[r2SCAN] Zr4LaSe8 (R-3m): surface energy γ of the lowest-energy face in its most stable termination = 0.04 J m-2, work function of the most stable termination of the lowest-energy surface = 5.01 eV
[r2SCAN] Sr3Pb2MgO8 (Pm), (011) surface: E_surf = 0.9 J m-2
[r2SCAN] AlZn3Zr2 (Pmm2): crystallographic density D_x = 6.52 g/cm³, decomposition energy (negative if stable) = 12 meV atom⁻¹, atomisation energy per atom = 3.67 eV atom⁻¹, density of states at the Fermi energy = 0.46 per eV per atom
[r2SCAN] SnZr2Sc (Cmcm): modulus of rigidity = 44 GPa, elastic modulus = 114 GPa
[r2SCAN] AlBe3Nb2 (P6_3/mmc), (11-20) face: E_surf = 2.6 J m-2
[r²SCAN+rVV10] Tm2PbS4 (Pnma): crystallographic density D_x = 6.80 g/cm³, decomposition energy (negative if stable) = -18 meV atom⁻¹
[r²SCAN+rVV10] HgGa4Sb4Te (R3m): crystallographic density D_x = 6.15 g/cm³, decomposition energy (negative if stable) = 15 meV atom⁻¹, atomisation energy per atom = 2.85 eV atom⁻¹
[r²SCAN+rVV10] calcium magnesium oxide (R-3m): modulus of rigidity = 93 GPa, elastic modulus = 227 GPa
[r2SCAN] Rb2Se2O5 (P1): magnetization M = 0.0 μB/atom
[HSE06] B3 beryllium telluride: calculated minimum direct band gap = 4.48 eV, calculated E_gap with SO coupling = 2.37 eV; vs measured: smallest direct gap = 4.1 eV (zinc blende, 300 K, optical reflection), band gap = 2.7 eV (zincblende)
[r2SCAN] HgLu3N (Pm-3m): crystallographic density D_x = 12.31 g/cm³, decomposition energy (negative if stable) = 16 meV atom⁻¹, atomisation energy per atom = 4.75 eV atom⁻¹, density of states at the Fermi energy = 0.09 per eV per atom
[r²SCAN+U+rVV10] Mo3Ca2O8 (P-1): crystallographic density D_x = 4.77 g/cm³, decomposition energy (negative if stable) = 59 meV atom⁻¹